Simulation summary

monoclinic KC2N2I (C2/m) by HSE06 → calculated minimum direct band gap 6.054 eV
ilmenite-type CdSnO3, +2.4% strain applied along the [1-100] axis by r²SCAN+D3(BJ)-ATM → calculated bandgap 1.74 eV; vs expt.: unstrained CdSnO3 (ilmenite, R-3): band gap = 3.07 eV
triclinic C15H10O2 (P-1) by r²SCAN+D3(BJ) (remark: doubtful) → lattice parameter a 3.754 angstrom, shortest O–neighbor distance in the first coordination shell 1.013 angstrom, maximum first-shell bond length around oxygen 1.233 angstrom; vs expt.: a = 3.89, b = 9.384, c = 14.852 Å (single crystal, 296 K, single-crystal X-ray diffraction, on the paper's own axes)
orthorhombic PbSnS2 (Amm2), in the PbSnSe2 lattice by r²SCAN+rVV10 → mean nearest-neighbour distance 2.607 angstrom, average distance from the S site to its first coordination shell 2.894 angstrom
tetragonal ordered LiBr0.5I0.5 (P4/mmm) by PBEsol+D3 (remark: doubtful) → m_e* 0.32 m₀
orthorhombic Lu3Pb7 (Cmmm) by PBEsol → Debye temperature derived from elastic moduli 146.2 K
Ag2Te3 (Fdd2), +3.6% shear strain between [001] and [100] by HSE06 → calculated bandgap 0.48 eV
monoclinic In2SnCl4 (C2/m) by PBEsol (remark: without LO-TO splitting) → ω_max(Γ) 197 1/cm
cubic HfZr3Co4Pd4In4 (P-43m) by mBEEF → total magnetic moment per atom 0.45 μB/atom
triclinic C4H12I4N2 (P-1) by r²SCAN+D3(BJ) → calculated bandgap 1.95 eV
Sn3Pb4SeTe6 (C2/m) by r2SCAN → calculated bandgap 0.43 eV
Cs5AuO2Te (P4/mmm), -1.5% uniaxial strain along [001] by HSE06 → calculated bandgap 2.21 eV
TlGaSSe (P63mc), +3.6% uniaxial strain along [11-20], other dimensions held by HSE06+D3 → mean nearest-neighbour distance 2.518 angstrom, shortest Ga–neighbor distance in the first coordination shell 2.394 angstrom, maximum first-shell bond length around gallium 2.625 angstrom
Cd2MgSe2Te (P3m1) by r2SCAN → ρ 4.888 g cm⁻³, mean nearest-neighbour distance 2.644 angstrom, lattice parameter a 4.413 angstrom, c 10.77 angstrom, ⟨d⟩ from the Mg site to its 4 NNs 2.701 angstrom
MgPt2Ga (Fm-3m) by r2SCAN → ρ 13.43 g cm⁻³, mean nearest-neighbour distance 2.689 angstrom, lattice parameter a 6.211 angstrom, ⟨d⟩ from the Pt site to its 8 NNs 2.689 angstrom
RbTe (Pbam) by MACE-MPA-0 (machine-learned potential) → cell volume per atom 43.0 Å3/atom